| crystal | space group | case | functional | volume [Å³/atom] | experiment |
|---|---|---|---|---|---|
| V2TaGe6 | #21 | - | HSE06 hybrid DFT | 14.8 | - |
| InGaPSb | #115 | - | WC | 26.9 | - |
| Cu3Au-type TiIr3 | - | at a pressure of 6 GPa | MS-B86bl | 13.9 | TiIr3 (Pm-3m) at ambient pressure: volume = 14.36 Å³/atom (diffraction) |
| AsNO | #9 | - | HSE06 hybrid DFT | 15.2 | - |